DFT results

| compound | space group | case | theory | result | experiment |
|---|---|---|---|---|---|
| Ta₂WAu₂(001) | No. 139 | - | r2SCAN+rVV10 | vacuum work function 5.05 eV | - |
| SrLaBiTe | No. 123 | - | r2SCAN+rVV10 | magnetic moment 0.00 μB/atom | - |
| CaMn2O4 | Fdd2 | - | r2SCAN+U | largest atom-resolved magnetic moment 3.27 Bohr magnetons; magnetization 0.00 T; energetic preference for ferromagnetism over the lowest-lying alternative ordering -54 meV per magnetic atom | CaMn2O4 (orthorhombic, Pbcm): ordered moment 3.6 μB (for Mn, 4.2 K) |
| ε-niobium mononitride(101̄2) | No. 194 | - | r²SCAN | vacuum work function 3.73 eV | NbN (phase not stated): work function 3.92 eV |
| Mn₅GeSi₂ | No. 63 | - | r²SCAN | cell volume per atom 13.1 Å³/atom | - |
| NiIr₇(111) | No. 225 | - | r²SCAN | r2SCAN molecular adsorption energy of H₂O -0.46 eV | - |
| Rb₂GdScO₄ | No. 13 | - | HSE06 | computed minimum direct band gap 4.81 eV; bandgap calculated with spin–orbit coupling (SOC) 4.77 eV | - |
| BaPbGaTaO₆ | No. 216 | - | DD-r2SCANH with spin-orbit coupling | computed E_gap 4.97 eV | - |
| Hg₂CdZnS₄ | No. 81 | - | r²SCAN | r2SCAN electronic dielectric constant 7.53 | - |
| Ca4Ga2As2Te3 | R-3m | - | HSE06 | computed minimum direct band gap 0.43 eV; bandgap calculated with spin–orbit coupling (SOC) 0.34 eV | - |
| BaPa₃N₃Te | No. 129 | spin polarization neglected | r²SCAN | enthalpy of formation -1.53 eV/atom | - |
| RbLiCa₂I₆ | No. 2 | - | r2SCAN+rVV10 | enthalpy of formation -1.70 eV/atom | - |
| CsCl-type DyMg(210) | - | - | r²SCAN | surface formation energy 1.10 J/m² | - |
| GaAl₂S₄ | No. 194 | spin polarization neglected | r2SCAN+rVV10 | cell volume per atom 20.4 Å³/atom | - |
| CsNb₄O₁₀ | No. 12 | - | r²SCAN | cell volume per atom 17.5 Å³/atom | - |
| tetragonal STO | - | - | r²SCAN | computed E_gap 2.30 eV | band gap 3.2 eV (single crystal, 4.2 K, spectroscopic ellipsometry) |
| Y₃RhC₄ | No. 71 | - | r2SCAN+rVV10 | magnetic moment 0.00 μB/atom | - |
| TiW2MnFe5Al3 | I-4m2 | - | r²SCAN | magnetic moment 0.00 μB/atom | - |
| ScRu₃Al₂(112̄0) | No. 164 | - | r²SCAN | r2SCAN molecular adsorption energy of N₂ -1.82 eV | - |
| NbWCo₂BC | No. 26 | - | GGA-PBEsol | magnetic moment 0.00 μB/atom | - |
| copper metavanadate (CuV₂O₆) | No. 14 | - | r2SCAN, quasi-harmonic to first order | average linear CTE at 300 K (r2SCAN) 9.2 ppm/K; average linear thermal expansion coefficient from 300 to 1000 K calculated with r2SCAN 10.5 ppm/K; r2SCAN Grüneisen parameter γ at 300 K 0.46; constant-volume thermal pressure coefficient at 300 K from the r2SCAN functional 1.07 MPa/K | - |
| La6Mg19Al4 | F-43m | - | r²SCAN | incompressibility 44 GPa | - |
| HfZr₂N₄ | No. 122 | - | r²SCAN | enthalpy of formation -1.76 eV/atom | - |
| Ba₄Hf₂Nb₄O₁₃ | No. 139 | - | r²SCAN | average surface energy γ_avg of the Wulff particle 0.90 J/m²; Wulff area fraction of the main facet family 52 %; equilibrium crystal shape (ECS) flatness 2.15; elongation of the Wulff polyhedron 1; formation energy at a particle size of 5 nm -2.982 eV/atom | - |